Computed values

We ran r2SCAN+D3(BJ)-ATM on orthorhombic CaCdZn$_{2}$S$_{4}$ [#38] and found that its reciprocal of the direction-averaged inverse hole effective mass is 0.522 m0.

When Zr2ReRh [P4/mmm] is calculated with GAM, the E$_{f}$ is -0.50 eV/atom.

We ran r2SCAN on monoclinic ScGaBi$_{2}$S$_{6}$ [#6] and found that its cell volume per atom is 25.1 Å^3/atom.

In experiments on unstrained ZrO2 (P42/nmc), the volume is 11.13 Å³/atom (diffraction). We ran rigid-ion Morse (force field) on tetragonal ZrO$_{2}$ (+1% (100) biaxial strain) and found that its cell volume per atom is 11.1 Å^3/atom.

When tetragonal ordered Ga$_{0.2}$Al$_{0.8}$Sb [#119] is calculated with PET-OMAD-S+D3(BJ) (machine-learned potential), the elastic constant C$_{44}$ is 38.92 GPa, the polycrystalline Poisson's ratio ν (Hill average) is 0.276, the empirical-model Hv is 4.430 GPa, the longitudinal wave velocity of the polycrystalline aggregate is 4.517 km s⁻¹, the speed of sound (shear waves, polycrystal) is 2.511 km s⁻¹ and the Debye temperature derived from elastic moduli is 274.0 K.

When ScAlN2 [Pmmm] is calculated with PET-OMAD-S (machine-learned potential), the Voigt–Reuss–Hill shear modulus is 162.2 GPa, the Young's modulus (Voigt–Reuss–Hill average) is 391.1 GPa, the polycrystalline Poisson's ratio ν (Hill average) is 0.206, the longitudinal wave velocity of the polycrystalline aggregate is 10.16 km s⁻¹, the speed of sound (shear waves, polycrystal) is 6.181 km s⁻¹ and the Debye temperature derived from elastic moduli is 950.7 K.

When orthorhombic GaAlB$_{2}$P$_{4}$ [#38] is calculated with MS2, the calculated bandgap is 1.11 eV.

When tetragonal Ta$_{5}$Fe [#123] is calculated with r2SCAN+SOC, the average DOS within approximately ±0.2 eV of the Fermi level is 0.872 states/eV per atom, the largest single-site spin moment (m$_{max}$) is 1.738 Bohr magnetons and the highest atom-resolved orbital moment m$_{L}$ in absolute value is 0.065 Bohr magnetons.

We ran OFR2 on orthorhombic ZrMoS$_{4}$ [#59] and found that its average DOS within approximately ±0.4 eV of the Fermi level is 0.574 states/eV per atom.

When GaAlBAs3 [P3m1] is calculated with PET-OMat-S (machine-learned potential), the cell volume per atom is 20.4 Å^3/atom.

When tetragonal WCuAl [#129] is calculated with PBEsol, the average DOS within approximately ±0.4 eV of the Fermi level is 0.426 states/eV per atom and the largest normal-mode wavenumber at the simulation cell's Brillouin-zone center is 308.9 cm^-1.

We ran r2SCAN on orthorhombic NiPt$_{3}$Co$_{4}$ [#21] (remark: without LO-TO splitting) and found that its highest-frequency Γ mode without LO–TO splitting is 243 cm^-1.

When monoclinic Sn$_{2}$Pb$_{2}$S$_{3}$Se [#8] is calculated with AM05, the E$_{f}$ is -0.45 eV/atom.

When tetragonal Zn$_{2}$GeTe$_{4}$ [#121] (uniaxial strain ∥ [100]: -0.75%) is calculated with MACE-MPA-0+D3(BJ) (machine-learned potential), the E$_{strain}$ is 0.093 meV atom⁻¹ and the uniaxial stress (tension positive) is -0.135 GPa.

When triclinic K$_{2}$Sn$_{2}$TeSe$_{5}$ [#1] is calculated with MACE-MPA-0 (machine-learned potential), the Voigt–Reuss–Hill shear modulus is 5.71 GPa, the Young's modulus (Voigt–Reuss–Hill average) is 15.17 GPa, the polycrystalline Poisson's ratio ν (Hill average) is 0.329, the longitudinal wave velocity of the polycrystalline aggregate is 2.363 km s⁻¹, the speed of sound (shear waves, polycrystal) is 1.193 km s⁻¹ and the Debye temperature derived from elastic moduli is 122.1 K.

When tetragonal Ga$_{2}$Al$_{4}$P$_{3}$Bi$_{3}$ [#115] is calculated with PET-MAD-S 1.6+D3(BJ) (machine-learned potential), the E$_{f}$ is -0.19 eV/atom.